Within DFT (r2SCAN), GdSi62P [R3m, #160] is found to have a volume of 20.4 Å³/atom.
Within DFT (r2SCAN), RbMoS2 [P2_1/m, #11] is found to have a volume of 21.9 Å³/atom.
Within DFT (r2SCAN), Li2PbO2 [I4/mmm, #139] is found to have a volume of 11.2 Å³/atom.
Within r2SCAN+rVV10, Cd5Al4S11 [C2, #5] is found to have a volume of 23.0 Å³/atom.
Within DFT (r2SCAN), GdAg7NbV7O8F32 [P1, #1] is found to have a volume of 13.1 Å³/atom.
Within r2SCAN+rVV10, Ba2CaCu2Si2 [P-3m1, #164] is found to have a volume of 28.4 Å³/atom.
Measurements on In7Te10 (R32) find a volume of 35.52 Å³/atom (diffraction). In7Te10 [R32, #155] was studied in HSE06+D3, where its volume equals 34.0 Å³/atom.
Within r2SCAN+U, Li2NiO3 [C2/m, #12] is found to have a volume of 7.9 Å³/atom.